Computed values

r²SCAN predicts that orthorhombic-II ZrO2 has a volume of 10.1 A^3/atom. Experimentally, ZrO2 (P21/c) has a volume of 11.88 Å³/atom (diffraction).
PET-OMat-S (machine-learned potential) gives NaGeCl3 in R3c, no. 161 (biaxially strained by +1.5% in the (0001) plane) a volume of 32.4 A^3/atom.